Computed values

* C4H11NO2Te (Pmn21): r²SCAN+D3(BJ) (remark: doubtful: it relaxed to a cell whose proportions differ from the given one's by over 8%) theoretical direct gap E$_g$,dir 3.096 eV
* zinc-blende MnN (F-43m): r2SCAN theoretical direct gap E$_g$,dir 0.554 eV
* CaZnSe$_2$ (I$\bar{4}$2d): HSE06@PBE theoretical direct gap E$_g$,dir 2.574 eV
* B1 magnesium telluride, +0.5% strain applied along the [001] axis: HSE06 theoretical direct gap E$_g$,dir 3.020 eV, optical transition energy (median) 5.159 eV, E(ε) − E(0) 0.165 meV atom⁻¹, uniaxial stress (tension positive) 0.412 GPa; vs measured: unstrained MgTe (F-43m): band gap = 3.5 eV (quoted in the Experimental column of Table 1)